rhombohedral HgPbO$_{3}$ [R-3] / DFT (PBEsol) / polycrystalline shear modulus in the Voigt-Reuss-Hill approximation 19.99 GPa / isotropic Young's modulus in the Voigt–Reuss–Hill (VRH) scheme 56.39 GPa / elastic stiffness constant C$_{11}$ 201.2 GPa / elastic stiffness constant C$_{12}$ 120.3 GPa / elastic stiffness constant C$_{13}$ 74.32 GPa / elastic stiffness constant C$_{33}$ 99.51 GPa
monoclinic LuGaC [P2$_{1}$/m] / PET-MAD-S 1.6 (machine-learned potential) / polycrystalline shear modulus in the Voigt-Reuss-Hill approximation 89.23 GPa / isotropic Young's modulus in the Voigt–Reuss–Hill (VRH) scheme 210.8 GPa / Poisson's ratio from the Hill-averaged bulk and shear moduli 0.181 / longitudinal wave velocity of the polycrystalline aggregate 4.892 km s⁻¹ / transverse elastic wave velocity in the polycrystal 3.052 km s⁻¹ / Debye temperature derived from elastic moduli 407.5 K
MgZn2InGaO6 [Pm] / MACE-MPA-0+D3(BJ) (machine-learned potential) / polycrystalline shear modulus in the Voigt-Reuss-Hill approximation 43.12 GPa / isotropic Young's modulus in the Voigt–Reuss–Hill (VRH) scheme 117.2 GPa / highest zone-center phonon frequency of the computed cell 750.9 1/cm / mixing energy relative to MgZn$_{2}$In$_{2}$O$_{6}$ and MgZn$_{2}$Ga$_{2}$O$_{6}$ in the R3m structure 1.536 meV/atom / Poisson's ratio from the Hill-averaged bulk and shear moduli 0.359 / longitudinal wave velocity of the polycrystalline aggregate 6.016 km s⁻¹
trigonal Au$_{2}$In$_{3}$ [P-3m1] / SevenNet-0 (machine-learned potential) / polycrystalline shear modulus in the Voigt-Reuss-Hill approximation 4.39 GPa / isotropic Young's modulus in the Voigt–Reuss–Hill (VRH) scheme 12.71 GPa / elastic stiffness constant C$_{11}$ 54.52 GPa / elastic stiffness constant C$_{12}$ 40.48 GPa / elastic stiffness constant C$_{13}$ 38.37 GPa / elastic stiffness constant C$_{33}$ 40.09 GPa
monoclinic Ga$_{3}$B$_{5}$In$_{4}$P$_{8}$As$_{4}$ [C2] / PET-OMat-S (machine-learned potential) / polycrystalline shear modulus in the Voigt-Reuss-Hill approximation 48.67 GPa / isotropic Young's modulus in the Voigt–Reuss–Hill (VRH) scheme 122.8 GPa / highest zone-center phonon frequency of the computed cell 626.4 1/cm / mixing energy relative to Ga$_{2}$InP$_{2}$As and B$_{2}$InP$_{2}$As in the Pmm2 structure 45.12 meV/atom / Poisson's ratio from the Hill-averaged bulk and shear moduli 0.261 / empirically predicted hardness H$_{V}$ 7.350 GPa
monoclinic MgAgInSe$_{3}$ [Cm] / PET-OMat-S (machine-learned potential) / polycrystalline shear modulus in the Voigt-Reuss-Hill approximation 13.41 GPa / isotropic Young's modulus in the Voigt–Reuss–Hill (VRH) scheme 36.46 GPa / Poisson's ratio from the Hill-averaged bulk and shear moduli 0.359 / longitudinal wave velocity of the polycrystalline aggregate 3.593 km s⁻¹ / transverse elastic wave velocity in the polycrystal 1.684 km s⁻¹ / Debye temperature derived from elastic moduli 185.2 K
monoclinic NbW$_{3}$Co$_{2}$Ni$_{2}$Ge$_{4}$ [Pm] / SevenNet-0 (machine-learned potential) / polycrystalline shear modulus in the Voigt-Reuss-Hill approximation 32.92 GPa / isotropic Young's modulus in the Voigt–Reuss–Hill (VRH) scheme 93.87 GPa / highest zone-center phonon frequency of the computed cell 263.6 1/cm / Poisson's ratio from the Hill-averaged bulk and shear moduli 0.426 / longitudinal wave velocity of the polycrystalline aggregate 4.670 km s⁻¹ / transverse elastic wave velocity in the polycrystal 1.680 km s⁻¹
rock-salt KCl [Fm-3m] / AM05 / polycrystalline shear modulus in the Voigt-Reuss-Hill approximation 9.34 GPa / isotropic Young's modulus in the Voigt–Reuss–Hill (VRH) scheme 23.48 GPa / elastic stiffness constant C$_{11}$ 36.62 GPa / elastic stiffness constant C$_{12}$ 5.89 GPa / elastic stiffness constant C$_{44}$ 6.61 GPa / Poisson's ratio from the Hill-averaged bulk and shear moduli 0.257; vs expt.: shear modulus = 9.51 GPa (NaCl structure, polycrystal, 298 K, Voigt-Reuss-Hill average of single-crystal constants, from single-crystal elastic constants), Young's modulus = 24 GPa (single crystal, 298 K, forged), C11 = 40.95 GPa (adiabatic), C12 = 6.6 GPa (rocksalt), C44 = 6.25 GPa (single crystal, 293 K, ultrasonic), Poisson's ratio = 0.277 (isotropic average of measured elastic constants)
Rh5Sn [C2/m] / PET-OMat-S (machine-learned potential) / polycrystalline shear modulus in the Voigt-Reuss-Hill approximation 92.07 GPa / isotropic Young's modulus in the Voigt–Reuss–Hill (VRH) scheme 241.5 GPa / Poisson's ratio from the Hill-averaged bulk and shear moduli 0.311 / longitudinal wave velocity of the polycrystalline aggregate 5.367 km s⁻¹ / transverse elastic wave velocity in the polycrystal 2.809 km s⁻¹ / Debye temperature derived from elastic moduli 379.2 K
Ta2MoPd [P4/mmm] / EAM (force field) / polycrystalline shear modulus in the Voigt-Reuss-Hill approximation 64.23 GPa / isotropic Young's modulus in the Voigt–Reuss–Hill (VRH) scheme 175.1 GPa / elastic stiffness constant C$_{11}$ 266.2 GPa / elastic stiffness constant C$_{12}$ 182.0 GPa / elastic stiffness constant C$_{13}$ 191.4 GPa / elastic stiffness constant C$_{33}$ 260.6 GPa
orthorhombic Cs$_{2}$WOBr$_{3}$Cl$_{2}$ [Fmm2] / PET-MAD-S 1.6 (machine-learned potential) / polycrystalline shear modulus in the Voigt-Reuss-Hill approximation 6.02 GPa / isotropic Young's modulus in the Voigt–Reuss–Hill (VRH) scheme 15.08 GPa / highest zone-center phonon frequency of the computed cell 990.5 1/cm / mixing energy relative to Cs$_{2}$WOBr$_{5}$ and Cs$_{2}$WOCl$_{5}$ in the I4mm structure 3.513 meV/atom / Poisson's ratio from the Hill-averaged bulk and shear moduli 0.252 / longitudinal wave velocity of the polycrystalline aggregate 2.030 km s⁻¹
monoclinic ScBiSe$_{3}$ [Cm] / r2SCAN+D3(BJ) / polycrystalline shear modulus in the Voigt-Reuss-Hill approximation 21.84 GPa / isotropic Young's modulus in the Voigt–Reuss–Hill (VRH) scheme 54.53 GPa / Poisson's ratio from the Hill-averaged bulk and shear moduli 0.248
orthorhombic Ba$_{2}$Ru$_{2}$AsPF$_{2}$ [Imma] / PET-MAD-S 1.6 (machine-learned potential) / polycrystalline shear modulus in the Voigt-Reuss-Hill approximation 39.20 GPa / isotropic Young's modulus in the Voigt–Reuss–Hill (VRH) scheme 99.15 GPa / highest zone-center phonon frequency of the computed cell 371.3 1/cm / mixing energy relative to BaRuPF and BaRuAsF in the P4/nmm structure -3.766 meV/atom / Poisson's ratio from the Hill-averaged bulk and shear moduli 0.265 / longitudinal wave velocity of the polycrystalline aggregate 4.374 km s⁻¹
orthorhombic CdZn$_{2}$Te$_{3}$ [Cmc2$_{1}$] / PET-OMat-S (machine-learned potential) / polycrystalline shear modulus in the Voigt-Reuss-Hill approximation 18.42 GPa / isotropic Young's modulus in the Voigt–Reuss–Hill (VRH) scheme 47.83 GPa / Poisson's ratio from the Hill-averaged bulk and shear moduli 0.298 / longitudinal wave velocity of the polycrystalline aggregate 3.422 km s⁻¹ / transverse elastic wave velocity in the polycrystal 1.834 km s⁻¹ / Debye temperature derived from elastic moduli 192.8 K
monoclinic IrBiSe [P2$_{1}$/c] / PET-MAD-S 1.6 (machine-learned potential) / polycrystalline shear modulus in the Voigt-Reuss-Hill approximation 67.41 GPa / isotropic Young's modulus in the Voigt–Reuss–Hill (VRH) scheme 170.4 GPa / Poisson's ratio from the Hill-averaged bulk and shear moduli 0.264 / longitudinal wave velocity of the polycrystalline aggregate 4.192 km s⁻¹ / transverse elastic wave velocity in the polycrystal 2.373 km s⁻¹ / Debye temperature derived from elastic moduli 279.5 K
TiRhPtAu [I-4m2] / PET-MAD-S 1.6 (machine-learned potential) / polycrystalline shear modulus in the Voigt-Reuss-Hill approximation 77.96 GPa / isotropic Young's modulus in the Voigt–Reuss–Hill (VRH) scheme 206.4 GPa / elastic stiffness constant C$_{11}$ 248.5 GPa / elastic stiffness constant C$_{12}$ 173.9 GPa / elastic stiffness constant C$_{13}$ 155.0 GPa / elastic stiffness constant C$_{33}$ 295.8 GPa
trigonal Sr$_{2}$NiF$_{6}$ [P-3m1] / PET-OMat-S (machine-learned potential) / polycrystalline shear modulus in the Voigt-Reuss-Hill approximation 32.19 GPa / isotropic Young's modulus in the Voigt–Reuss–Hill (VRH) scheme 84.96 GPa / elastic stiffness constant C$_{11}$ 119.2 GPa / elastic stiffness constant C$_{12}$ 47.40 GPa / elastic stiffness constant C$_{13}$ 61.90 GPa / elastic stiffness constant C$_{33}$ 128.2 GPa
NaCl-type CuO / SevenNet-l3i5 (machine-learned potential) / polycrystalline shear modulus in the Voigt-Reuss-Hill approximation 36.07 GPa / isotropic Young's modulus in the Voigt–Reuss–Hill (VRH) scheme 101.1 GPa / elastic stiffness constant C$_{11}$ 190.9 GPa / elastic stiffness constant C$_{12}$ 162.4 GPa / elastic stiffness constant C$_{44}$ 65.88 GPa / Poisson's ratio from the Hill-averaged bulk and shear moduli 0.402; vs expt.: CuO (C2/c): shear modulus = 47 GPa (polycrystal, measured elastic data extrapolated to full density), Young's modulus = 125 GPa (polycrystal, measured elastic data extrapolated to full density), Poisson's ratio = 0.31 (polycrystal, measured elastic data extrapolated to full density)
tetragonal Ni$_{8}$B$_{3}$C [P422] / PET-OMat-S (machine-learned potential) / polycrystalline shear modulus in the Voigt-Reuss-Hill approximation 70.57 GPa / isotropic Young's modulus in the Voigt–Reuss–Hill (VRH) scheme 193.5 GPa / highest zone-center phonon frequency of the computed cell 546.8 1/cm / Poisson's ratio from the Hill-averaged bulk and shear moduli 0.371 / longitudinal wave velocity of the polycrystalline aggregate 6.489 km s⁻¹ / transverse elastic wave velocity in the polycrystal 2.941 km s⁻¹
trigonal Ba$_{2}$SH$_{2}$ [P-3m1] / WC / polycrystalline shear modulus in the Voigt-Reuss-Hill approximation 21.94 GPa / isotropic Young's modulus in the Voigt–Reuss–Hill (VRH) scheme 55.65 GPa / elastic stiffness constant C$_{11}$ 67.46 GPa / elastic stiffness constant C$_{12}$ 22.73 GPa / elastic stiffness constant C$_{13}$ 28.10 GPa / elastic stiffness constant C$_{33}$ 67.43 GPa
V4Ni5 [I4/mmm] / PET-OMat-S (machine-learned potential) / polycrystalline shear modulus in the Voigt-Reuss-Hill approximation 66.23 GPa / isotropic Young's modulus in the Voigt–Reuss–Hill (VRH) scheme 178.7 GPa / elastic stiffness constant C$_{11}$ 280.8 GPa / elastic stiffness constant C$_{12}$ 132.1 GPa / elastic stiffness constant C$_{13}$ 175.6 GPa / elastic stiffness constant C$_{33}$ 245.0 GPa
orthorhombic Hf$_{2}$Fe$_{2}$Ir$_{4}$CoNi$_{3}$Ga$_{4}$ [Fmm2] / MACE-MPA-0 (machine-learned potential) / polycrystalline shear modulus in the Voigt-Reuss-Hill approximation 62.42 GPa / isotropic Young's modulus in the Voigt–Reuss–Hill (VRH) scheme 169.2 GPa / highest zone-center phonon frequency of the computed cell 226.7 1/cm / mixing energy relative to HfFeIr$_{2}$Co$_{2}$Ga$_{2}$ and HfFeIr$_{2}$Ni$_{2}$Ga$_{2}$ in the P-4m2 structure 1.949 meV/atom / Poisson's ratio from the Hill-averaged bulk and shear moduli 0.355 / longitudinal wave velocity of the polycrystalline aggregate 4.644 km s⁻¹
cubic ZrAuZn$_{2}$ [F-43m] / PET-OMat-S (machine-learned potential) / polycrystalline shear modulus in the Voigt-Reuss-Hill approximation 24.11 GPa / isotropic Young's modulus in the Voigt–Reuss–Hill (VRH) scheme 67.52 GPa / elastic stiffness constant C$_{11}$ 126.2 GPa / elastic stiffness constant C$_{12}$ 106.2 GPa / elastic stiffness constant C$_{44}$ 42.72 GPa / Poisson's ratio from the Hill-averaged bulk and shear moduli 0.400
SrCuGaN [P4/nmm] / PET-OMat-S (machine-learned potential) / polycrystalline shear modulus in the Voigt-Reuss-Hill approximation 28.82 GPa / isotropic Young's modulus in the Voigt–Reuss–Hill (VRH) scheme 76.69 GPa / elastic stiffness constant C$_{11}$ 104.6 GPa / elastic stiffness constant C$_{12}$ 52.81 GPa / elastic stiffness constant C$_{13}$ 56.72 GPa / elastic stiffness constant C$_{33}$ 147.9 GPa